Within r2SCANh, silver mercury cadmium oxide (AgHg12Cd11O24) (C2/m) is found to have an atomic volume of 15.6 Å^3/atom.
Within r²SCAN, AuSi29N40 (Pm) is found to have an atomic volume of 10.6 Å^3/atom.
La6PtAg5 intermetallic (Cmmm) was studied in r²SCAN, where its atomic volume equals 27.1 Å^3/atom.
Within r²SCAN, CoHg8As7P8 (P1) is found to have an atomic volume of 24.3 Å^3/atom.
TiNiRh2 (P4/mmm) (no spin) was studied in r²SCAN, where its atomic volume equals 13.1 Å^3/atom.
Within HSE06, copper zinc gallium telluride (CuZnGaTe3) (Cm) is found to have an atomic volume of 28.1 Å^3/atom.
Within r²SCAN, thallium copper telluride (TlCu4Te3) (P4/mmm) is found to have an atomic volume of 22.8 Å^3/atom.
Within r²SCAN, Au7CdAl2 intermetallic (I4/mmm) is found to have an atomic volume of 18.2 Å^3/atom.
Within r²SCAN, B2 MnZn (Pm-3m) is found to have an atomic volume of 14.1 Å^3/atom. In experiments on it, the volume is 14.47 Å³/atom (diffraction).
Within HSE06+D3, Li2PbGeO4 (I-42m) is found to have an atomic volume of 11.7 Å^3/atom.
titanium cobalt nitride (Ti3CoN) (Cmcm) was studied in r²SCAN, where its atomic volume equals 12.6 Å^3/atom.
Cu15AuAl16Se24S8 (P1) was studied in B3LYP, where its atomic volume equals 22.1 Å^3/atom.
SbSiTe3 (R-3) was studied in HSE06, where its atomic volume equals 34.9 Å^3/atom.
Within r²SCAN, Hf7TiO16 (P2) is found to have an atomic volume of 12.0 Å^3/atom.
Within r2SCAN+U, CuAs2O6 (C2/m) is found to have an atomic volume of 9.9 Å^3/atom.
Within r²SCAN, NbNi12Sn3 intermetallic (P4/mmm) is found to have an atomic volume of 12.4 Å^3/atom.
Ba3ZnTa2O9 (P-3m1) was studied in r²SCAN, where its atomic volume equals 13.7 Å^3/atom.
Within r²SCAN, scandium ruthenium germanide (ScRuGe) (P-62m) is found to have an atomic volume of 16.1 Å^3/atom.
Ni13Ga9 intermetallic (C2/m) was studied in r²SCAN, where its atomic volume equals 11.9 Å^3/atom. In the lab, it shows a volume of 12.32 Å³/atom (diffraction).
CaGaGeH (P3m1) was studied in r²SCAN, where its atomic volume equals 17.5 Å^3/atom. Experiment gives CaGaGeH (P3m1) a volume of 17.90 Å³/atom (diffraction).
Within r²SCAN, Ti7Mo(CO3)16 (P-1) is found to have an atomic volume of 11.6 Å^3/atom.
Within PBEsol, HfMn3 (P3m1) is found to have an atomic volume of 12.9 Å^3/atom.
Within r²SCAN, Pd2SbTe (P-6m2) is found to have an atomic volume of 21.3 Å^3/atom.
Pb6SiO8 (P63mc) was studied in r²SCAN, where its atomic volume equals 20.0 Å^3/atom.
Within r²SCAN, Ca2Rh2As (C2/c) is found to have an atomic volume of 20.3 Å^3/atom.
Within r2SCANh, ZnMnSi2O6 (P21/c) is found to have an atomic volume of 10.9 Å^3/atom.
Nb11W5 (Pm-3m) was studied in r²SCAN, where its atomic volume equals 17.2 Å^3/atom.
Within r2SCAN+rVV10, Ag24OsP7Te32 (P1) is found to have an atomic volume of 28.8 Å^3/atom.
Within rev-vdW-DF2, BiSb2Te4 (R-3m) is found to have an atomic volume of 33.0 Å^3/atom.
Within r²SCAN, Sc2Rh3Ga intermetallic (P-3m1) is found to have an atomic volume of 15.4 Å^3/atom.
Within r2SCAN+rVV10, Nd5GaSe4 (I4/m) is found to have an atomic volume of 26.9 Å^3/atom.
Within r2SCAN+rVV10, Sc3IrO (Cmcm) is found to have an atomic volume of 15.9 Å^3/atom.